Computed values

According to r²SCAN, CaCo2GeP (space group I4mm, No. 107) has a resistivity at 300 K of 19.8 μΩ cm.
According to r²SCAN, Cs2KRbAu4Se4 (space group Imm2, No. 44) (+1% uniaxial strain parallel to [100]) has an energy relative to the unstrained cell of 0.378 meV/atom and a uniaxial stress, positive in tension of 0.345 GPa.
According to r²SCAN, CsRbIn2O4 (space group I-4, No. 82) has a mean electron mass of 0.36 electron masses.
According to rVV10, ε-Hf3N2 has an energy of formation of -1.45 eV per atom.
According to r²SCAN, La3Au3BiSbPH3 (space group R3, No. 146) has a calculated band gap of 0.60 eV.
At the r²SCAN level, Al7N3Sb4 (space group R3, No. 146) shows a volume of 18.7 Å³ per atom.
According to PET-MAD-S 1.6 (machine-learned potential), Ta4Cu3 (space group P6/mmm, No. 191) has an elastic constant C44 of 93.24 GPa, a Poisson's ratio (Hill average) of 0.250, a longitudinal speed of sound in a polycrystal of 4.702 km/s, a transverse speed of sound in a polycrystal of 2.715 km/s and an elastic Debye temperature of 362.5 K.
At the HISS level, SrCaAuAg (space group F-43m, No. 216) shows a volume of 27.7 Å³ per atom.
At the PBEsol level, WCo8 (space group I4/mmm, No. 139) shows a net moment of 0.99 μB per atom.
According to r²SCAN, HfPtAuCu (space group I-4m2) has a resistivity times mean free path, ρλ (in the basal plane) of 19.93 10⁻¹⁶ Ω m² and a resistivity times mean free path, ρλ (along c) of 46.36 10⁻¹⁶ Ω m².
According to PET-OMAD-S (machine-learned potential), Rb3TeF (space group Pm-3m) (+3% biaxial strain in the (001) plane) has an energy relative to the unstrained cell of 7.109 meV/atom and a mean in-plane stress, positive in tension of 1.184 GPa.
According to HSE06, K2OsO2Br3Cl (space group Fmm2, No. 42) has an energy of formation of -1.22 eV per atom.
According to r2SCAN+D3(BJ)-ATM, VZn3 (space group P63/mmc) has a volume of 13.6 Å³ per atom. In experiments on VZn3 (Pm-3m), the volume is 14.24 Å³/atom (diffraction).
At the optPBE-vdW level, VPd (space group Pmma, No. 51) shows a volume of 14.3 Å³ per atom.
According to r²SCAN, Ti4MoWAl6 (space group C2/m, No. 12) has a mean distance from Mo to its 12 nearest neighbours of 2.794 Å and a mean distance from W to its 12 nearest neighbours of 2.794 Å.
According to PBEsol, Mg3TlN (space group Pm-3m, No. 221) has a volume of 16.5 Å³ per atom.
According to DD-RSH-CAM, anatase TiO2 (space group I41/amd) (+0.5% uniaxial strain along [110]) has a calculated smallest direct gap of 4.847 eV. In experiments on unstrained TiO2 (anatase, I41/amd), the smallest direct gap is 3.98 eV (experiment quoted from earlier work).
At the HSE06 level, Pb4Se2STe (space group Cm, No. 8) (+1% uniaxial strain parallel to [001]) shows a volume of 30.0 Å³ per atom.
According to r²SCAN, WMoN (space group Imma, No. 74) has a calculated band gap of 0.00 eV.
According to PBEsol+SOC, FeTe (space group P63/mmc, No. 194) (same cell size and shape as PdTe) has a net moment of 1.24 μB per atom.
At the PBEsol level, InGaAl2AsPSb2 (space group P1, No. 1) (remark: doubtful: the gap is so narrow that the bands may be inverted) shows a mean electron mass of 0.06 electron masses.
According to HSE12s, CaInSeS (space group R3m, No. 160) (remark: without LO-TO splitting) has a top optical phonon of 224 cm⁻¹.
According to r²SCAN, TiNb2AlC2 (space group P63/mmc, No. 194) has a density of 6.028 g/cm³, a mean distance to the nearest neighbour of 2.282 Å, a lattice constant a of 3.097 Å, a lattice constant c of 18.89 Å and a mean distance from the Nb site to its 3 nearest neighbours of 2.157 Å.
According to PET-OMat-S+D3(BJ) (machine-learned potential), LaScO3 (space group P-6m2, No. 187) has an elastic constant C44 of 22.32 GPa, a Poisson's ratio (Hill average) of 0.355, a longitudinal speed of sound in a polycrystal of 6.175 km/s, a transverse speed of sound in a polycrystal of 2.927 km/s and an elastic Debye temperature of 370.3 K.
According to MACE-MPA-0 (machine-learned potential), RbBaSrO6I (space group R3, No. 146) has a bulk modulus of 45 GPa.
At the PBEsol level, BaSrAsI (space group R3m, No. 160) shows a calculated smallest direct gap of 1.264 eV.
At the HSE06 level, InGaP2 (space group P3m1, No. 156) (under an applied pressure of 0.5 GPa) shows a calculated band gap of 1.49 eV. As measured, Ga0.5In0.5P (alloy, F-43m) at ambient pressure has a band gap of 1.92 eV (298 K, totally disordered alloy, near 1:1 Ga:In).
At the LDA level, AgCu2Al2 (space group Cm, No. 8) (remark: doubtful: it includes the strain energy of another functional's geometry) shows an energy of formation of -0.13 eV per atom.
At the HSE06 level, TiRuNi2 (space group P4/mmm, No. 123) shows an energy of formation of -0.34 eV per atom.
According to revPBE0, K2LiP (space group R3m) has a calculated band gap of 1.24 eV.
According to HSE06, PbGe3 (space group C2/m) has a volume of 27.1 Å³ per atom.
At the r2SCAN+D3(BJ) level, GaTaO4 (space group C2/m, No. 12) (remark: doubtful) shows a mean electron mass of 1.50 electron masses.